DFT results

GGA-PBEsol run on In2Li2SrP2 (space group R-3m), on the lattice of Na2Li2SrP2 finished: calculated band gap = 0.00 eV
GGA-PBEsol run on Lu2ScAuO6 (space group P-1), in the unit cell of Lu2ScCuO6 finished: onset of strong absorption (10 per μm) = 2.771 eV, reflectance at 589 nm = 20.64 %, refractive index at 589 nm = 2.665, extinction coefficient at 589 nm = 0.006, refractive index at 193 nm = 2.633, extinction coefficient at 193 nm = 1.286
r2SCAN+D3(BJ) run on Sb4Se2S3 (space group C2/c) finished: density = 4.559 g/cm³, mean distance to the nearest neighbour = 2.492 Å, lattice constant a = 10.69 Å, lattice constant b = 11.43 Å, lattice constant c = 9.419 Å, β of the conventional cell = 110.1 °
DFT-LDA run on C6H8B2Te4 (space group P-1) finished: calculated smallest direct gap = 1.573 eV
rMS-RPBEl run on ZnCuHf2O6 (space group R3) finished: density of states within about 0.2 eV of the Fermi level = 0.440 states/eV per atom, spin polarisation near the Fermi level = -100 %, largest spin moment on one atom = 0.669 μB
GGA-PBEsol run on InGa3Al4As8 (space group R3m) finished: hole mass (harmonic mean over directions) = 0.215 m_e
HSE run on Mn2PbAl (space group P4/mmm), on the lattice of Mn2GaAl finished: calculated band gap = 0.00 eV
rVV10 run on C6H16B2Cl4N2 (space group P-1) finished: calculated band gap = 5.71 eV
GGA-PBEsol run on NaGaAsH (space group P63mc), on the lattice of NaGaPH finished: onset of strong absorption (10 per μm) = 2.701 eV, reflectance at 589 nm = 30.17 %, refractive index at 589 nm = 3.426, extinction coefficient at 589 nm = 0.185, refractive index at 193 nm = 1.650, extinction coefficient at 193 nm = 2.590
GGA-PBEsol run on LiTaRuSi (space group F-43m) finished: lowest optical phonon at the zone centre (negative if imaginary) = 213.1 cm⁻¹, mean electronic relative permittivity = 21.22, long-wavelength refractive index (mean over directions) = 4.606, birefringence (extraordinary less ordinary index) = 0.000
r²SCAN run on ZrTi2N3 (space group I4/mmm), uniaxially strained by -0.75% along [110] finished: mean transverse strain = 0.163 %
r²SCAN run on Ni2CuSn4 (space group R-3m), in the unit cell of Ni2AuSn4 finished: density of states within about 0.2 eV of the Fermi level = 0.371 states/eV per atom
WC run on Co2FeAl (space group Fm-3m) finished: density of states within about 0.2 eV of the Fermi level = 0.275 states/eV per atom, mean Fermi velocity = 6.103 10⁵ m/s, spin polarisation near the Fermi level = 57.60 %, largest spin moment on one atom = 2.718 μB; vs experiment: CoFe0.5Al0.5 (Pm-3m): ordered moment = 2.68 μB (film, 10 nm, for Fe, 300 K, XMCD sum rules)
HSE run on InGaCdO4 (space group R3m) finished: calculated band gap = 2.26 eV
GGA-PBEsol run on AgCoI4 (space group C2) finished: largest spin moment on one atom = 2.180 μB
WC run on wurtzite InN, +2.25% equibiaxial strain in (0001) finished: volume = 15.8 Å³/atom; vs experiment: unstrained InN (P63mc): volume = 15.39 Å³/atom (diffraction)